Simulation summary

La₇YO₁₂ (space group Pm, No. 6), P = 12 GPa
functional: DFT (PBEsol)
onset of strong absorption (10 per μm): 3.992 eV
reflectance at 589 nm: 17.53 %
refractive index at 589 nm: 2.441
extinction coefficient at 589 nm: 0.000
refractive index at 193 nm: 2.561
extinction coefficient at 193 nm: 1.203

Ba₃GeS₄ (space group P4/mmm, No. 123)
functional: DFT (r2SCAN)
onset of strong absorption (10 per μm): 1.840 eV
reflectance at 589 nm: 31.09 %
refractive index at 589 nm: 3.377
extinction coefficient at 589 nm: 0.665
refractive index at 193 nm: 2.065
extinction coefficient at 193 nm: 1.152

CaTi₂O₅ (space group P1̄, No. 2), in the CaGe₂O₅ lattice
functional: DFT (r2SCAN)
onset of strong absorption (10 per μm): 3.892 eV
reflectance at 589 nm: 16.01 %
refractive index at 589 nm: 2.334
extinction coefficient at 589 nm: 0.000
refractive index at 193 nm: 2.322
extinction coefficient at 193 nm: 1.161

Al₇N₃Sb₂As₂ (space group P1, No. 1)
functional: DFT (PBEsol)
onset of strong absorption (10 per μm): 1.504 eV
reflectance at 589 nm: 41.62 %
refractive index at 589 nm: 4.297
extinction coefficient at 589 nm: 1.177
refractive index at 193 nm: 1.552
extinction coefficient at 193 nm: 2.279

Mg₃Nb₂O₈ (space group C2/m, No. 12), -2% axial strain in the [100] direction
functional: hybrid DFT (HSE06)
onset of strong absorption (10 per μm): 6.391 eV
reflectance at 589 nm: 9.927 %
refractive index at 589 nm: 1.920
extinction coefficient at 589 nm: 0.000
refractive index at 193 nm: 2.689
extinction coefficient at 193 nm: 0.169

Mg₂SnSiAs₄ (space group I4̄, No. 82), +1% biaxial strain parallel to (100)
functional: mTASK
onset of strong absorption (10 per μm): 2.776 eV
reflectance at 589 nm: 24.46 %
refractive index at 589 nm: 2.957
extinction coefficient at 589 nm: 0.000
refractive index at 193 nm: 2.068
extinction coefficient at 193 nm: 2.101

InGa₃PSb₃ (space group Amm2, No. 38), -3% biaxial strain parallel to (100)
functional: DFT (r2SCAN)
onset of strong absorption (10 per μm): 1.784 eV
reflectance at 589 nm: 41.29 %
refractive index at 589 nm: 4.341
refractive index at 193 nm: 0.963
extinction coefficient at 193 nm: 2.495

tetragonal perovskite strontium stannate, -3.6% uniaxial deformation along [110], cell otherwise fixed
functional: DFT (r2SCAN)
onset of strong absorption (10 per μm): 4.488 eV
reflectance at 589 nm: 10.96 %
refractive index at 589 nm: 1.990
extinction coefficient at 589 nm: 0.000
refractive index at 193 nm: 2.283
extinction coefficient at 193 nm: 0.285

LiICl₂ (space group P6₃/mmc, No. 194), P = 1 GPa
functional: DFT (PBEsol)
onset of strong absorption (10 per μm): 3.170 eV
reflectance at 589 nm: 17.57 %
refractive index at 589 nm: 2.440
extinction coefficient at 589 nm: 0.082
refractive index at 193 nm: 1.655
extinction coefficient at 193 nm: 0.230

Ba2CdSe2F2 (space group P-4m2), +2.4% shear strain between [100] and [001]
functional: Hartree-Fock
onset of strong absorption (10 per μm): 9.713 eV
reflectance at 589 nm: 6.857 %
refractive index at 589 nm: 1.710
extinction coefficient at 589 nm: 0.000
refractive index at 193 nm: 1.847
extinction coefficient at 193 nm: 0.000

YAlO₂S (space group P4mm, No. 99), -1.2% biaxial strain parallel to (001)
functional: DFT (PBEsol)
onset of strong absorption (10 per μm): 4.354 eV
reflectance at 589 nm: 16.01 %
refractive index at 589 nm: 2.334
extinction coefficient at 589 nm: 0.000
refractive index at 193 nm: 2.557
extinction coefficient at 193 nm: 1.159

Al2SSeTe (space group P1), P1 order with 52% unlike pairs
functional: DFT (PBEsol)
remark: doubtful: it relaxed to a cell whose proportions differ from the given one's by over 8%
onset of strong absorption (10 per μm): 2.908 eV
reflectance at 589 nm: 25.78 %
refractive index at 589 nm: 3.062
extinction coefficient at 589 nm: 0.048
refractive index at 193 nm: 1.841
extinction coefficient at 193 nm: 2.212

chalcopyrite silver aluminum selenide, -0.8% axial strain in the [110] direction
functional: hybrid DFT (HSE06)
onset of strong absorption (10 per μm): 3.907 eV
reflectance at 589 nm: 18.39 %
refractive index at 589 nm: 2.502
extinction coefficient at 589 nm: 0.000
refractive index at 193 nm: 2.456
extinction coefficient at 193 nm: 1.633
measured: unstrained AgAlSe2 (chalcopyrite, I-42d): refractive index = 2.47

Sc₄P₂SbAsO₁₆ (space group Immm, No. 71), -2.4% axial strain in the [010] direction
functional: hybrid DFT (HSE06)
onset of strong absorption (10 per μm): 5.898 eV
reflectance at 589 nm: 10.90 %
refractive index at 589 nm: 1.986
extinction coefficient at 589 nm: 0.000
refractive index at 193 nm: 2.545
extinction coefficient at 193 nm: 0.244

SnGe3SSe3 (space group I4mm)
functional: BLYP
onset of strong absorption (10 per μm): 1.276 eV
reflectance at 589 nm: 60.87 %
refractive index at 589 nm: 4.636
extinction coefficient at 589 nm: 3.952
refractive index at 193 nm: 0.575
extinction coefficient at 193 nm: 1.593

HfTiSi₄C₆ (space group Cm, No. 8)
functional: DFT (PBEsol)
onset of strong absorption (10 per μm): 2.309 eV
reflectance at 589 nm: 37.20 %
refractive index at 589 nm: 4.113
extinction coefficient at 589 nm: 0.236
refractive index at 193 nm: 2.103
extinction coefficient at 193 nm: 1.834

LiCa₂AgCl₆ (space group R3, No. 146)
functional: hybrid DFT (HSE06)
onset of strong absorption (10 per μm): 6.825 eV
reflectance at 589 nm: 6.930 %
refractive index at 589 nm: 1.715
extinction coefficient at 589 nm: 0.000
refractive index at 193 nm: 2.117
extinction coefficient at 193 nm: 0.103

ScAl₆GaN₈ (space group P3m1, No. 156), +3.6% axial strain in the [0001] direction
functional: DFT (PBEsol)
onset of strong absorption (10 per μm): 3.687 eV
reflectance at 589 nm: 17.35 %
refractive index at 589 nm: 2.428
extinction coefficient at 589 nm: 0.000
refractive index at 193 nm: 2.737
extinction coefficient at 193 nm: 1.352

PbSiO3 (space group Pmmn)
functional: rev-vdW-DF2
onset of strong absorption (10 per μm): 3.864 eV
reflectance at 589 nm: 15.77 %
refractive index at 589 nm: 2.317
extinction coefficient at 589 nm: 0.000
refractive index at 193 nm: 2.355
extinction coefficient at 193 nm: 1.121
measured: PbSiO3 (monoclinic): refractive index = 1.961 (at 589 nm, single value)

RbMgBiCl₆ (space group P312, No. 149), P = 3 GPa
functional: hybrid DFT (HSE06)
onset of strong absorption (10 per μm): 5.130 eV
reflectance at 589 nm: 8.902 %
refractive index at 589 nm: 1.851
extinction coefficient at 589 nm: 0.000
refractive index at 193 nm: 2.483
extinction coefficient at 193 nm: 0.650

SrBi₂O₆ (space group P3̄1m, No. 162), +3% uniaxial deformation along [112̄0], cell otherwise fixed
functional: DFT (r2SCAN)
onset of strong absorption (10 per μm): 2.614 eV
reflectance at 589 nm: 17.28 %
refractive index at 589 nm: 2.414
extinction coefficient at 589 nm: 0.134
refractive index at 193 nm: 2.070
extinction coefficient at 193 nm: 0.748

CdGa2Te4 (space group P-42m), on the lattice of MgGa2Te4
functional: hybrid DFT (HSE06)
onset of strong absorption (10 per μm): 2.418 eV
reflectance at 589 nm: 29.49 %
refractive index at 589 nm: 3.349
extinction coefficient at 589 nm: 0.291
refractive index at 193 nm: 1.766
extinction coefficient at 193 nm: 2.413
measured: unstrained CdGa2Te4 (I-4): refractive index = 3 (spectroscopic ellipsometry)

As₂SSe₂ (space group C2/m, No. 12), P = 2 GPa
functional: rMS-RPBEl
remark: doubtful
onset of strong absorption (10 per μm): 1.167 eV
extinction coefficient at 589 nm: 2.236

zinc gallate (ZnGa₂O₄) (space group Cmcm, No. 63)
functional: hybrid DFT (HSE06)
onset of strong absorption (10 per μm): 5.259 eV
reflectance at 589 nm: 10.67 %
refractive index at 589 nm: 1.970
extinction coefficient at 589 nm: 0.000
refractive index at 193 nm: 2.239
extinction coefficient at 193 nm: 0.313
measured: ZnGa2O4 (spinel, Fd-3m): refractive index = 1.948 (single crystal, at 600 nm, ellipsometry)